Simulation summary

With r2SCAN+rVV10, we obtain for Tl3AsSe3 (R3m) a volume of 28.8 Å³ per atom. In the lab, it shows a volume of 28.50 Å³/atom (diffraction).
With r2SCAN+rVV10, we obtain for CaAl2C2 (P-3m1) a volume of 12.9 Å³ per atom.
With DFT-HSE06, we obtain for BiAs3O6 (P-1) a volume of 18.5 Å³ per atom.
Calculations on ScMg5 (P-3m1) with DFT-r2SCAN yield a volume of 22.7 Å³ per atom.
With DFT-r2SCAN, we obtain for cubic BaZrO3 (Pm-3m) a volume of 14.9 Å³ per atom. Experimentally, it has a volume of 14.73 Å³/atom (diffraction).
Calculations on Sr3Ta4O12F2 (R-3m) with DFT-r2SCAN yield a volume of 14.0 Å³ per atom.
With r2SCAN+rVV10, we obtain for Zn2GaSbN4 (Pc) a volume of 12.3 Å³ per atom.
With DFT-r2SCAN, we obtain for Li4TeO5 (P-1) a volume of 9.1 Å³ per atom. Measurements on it find a volume of 9.12 Å³/atom (diffraction).
Calculations on Ca3Al3TaSi2O14 (P321) with DFT-HSE06 yield a volume of 11.9 Å³ per atom.
Calculations on Hg5Cd12GeSe6S12 (Cm) (NM calculation) with r2SCAN+rVV10 yield a volume of 26.3 Å³ per atom.
With DFT-r2SCAN, we obtain for MnPd4In (P2_1/m) a volume of 15.7 Å³ per atom.
Calculations on BaScSiO4F (C2/c) with DFT-r2SCAN yield a volume of 14.1 Å³ per atom.
With r2SCAN+U, we obtain for CaNdNiTaO6 (Pc) a volume of 12.1 Å³ per atom.
Calculations on KLa3NiPtTe3 (R-3m) with r2SCAN+D4 yield a volume of 31.1 Å³ per atom.
With r2SCAN+U, we obtain for Sc3IrV4O16 (C2/m) a volume of 12.8 Å³ per atom.
With DFT-r2SCAN, we obtain for Cr5S8 (C2/m) a volume of 19.7 Å³ per atom.
With DFT-r2SCAN, we obtain for Na7Bi3Nb4O21 (R3) a volume of 13.5 Å³ per atom.
With DFT-r2SCAN, we obtain for RuGa2 (Fddd) a volume of 14.0 Å³ per atom.
Calculations on BiTa29N50 (Amm2) with DFT-r2SCAN yield a volume of 12.9 Å³ per atom.
Calculations on Mg7Zn2As2Te6 (P-3m1) with r2SCAN+rVV10 yield a volume of 23.8 Å³ per atom.
With DFT-r2SCAN, we obtain for KMo3O6 (P-1) a volume of 14.4 Å³ per atom.
Calculations on Cs7In7Al2S16 (P1) with r2SCAN+rVV10 yield a volume of 30.2 Å³ per atom.
Calculations on KMnO(PO4) (Pna2_1) with r2SCAN+U yield a volume of 12.5 Å³ per atom.
With DFT-r2SCAN, we obtain for MnCo7As24 (R-3) a volume of 17.5 Å³ per atom.